Calculated properties

* triclinic BaZnP2O7 (barium zinc pyrophosphate) (space group P-1): r2SCAN static k value 8.8
* CuMnO2 (space group C2/m): PBE0, Reuss's bound, as under hydrostatic pressure bulk modulus B0 103 GPa [observed: bulk modulus 116 GPa (monoclinic distorted delafossite, powder, synchrotron XRD in diamond anvil cell)]
* tetragonal CeRu2Si2 (space group I4/mmm): BEEF-vdW elastic tensor component C33 212 GPa, elastic tensor component C44 72.0 GPa, elastic tensor component C66 114 GPa [observed: C33 121.5 GPa (tetragonal ThCr2Si2-type, 300 K, elastic constants reported in earlier work)]
* triclinic copper tungstate: HSE06, corrected for spin-orbit coupling formation enthalpy -1.65 eV per atom [observed: formation enthalpy -1105 kJ/mol (298 K)]
* rocksalt neodymium nitride, with r2SCAN cell and atomic positions: HISS (remark: 4f levels left out) calculated minimum direct band gap 1.17 eV
* trigonal SrCd2Sb2 (space group P-3m1): optB88-vdW formation enthalpy -0.54 eV per atom
* rocksalt lead telluride: RPBE V/N 36.8 Å³/atom [observed: volume 33.90 Å³/atom (diffraction)]
* antifluorite potassium selenide: LDA formation enthalpy -1.14 eV per atom [observed: formation enthalpy -375 kJ/mol (cubic)]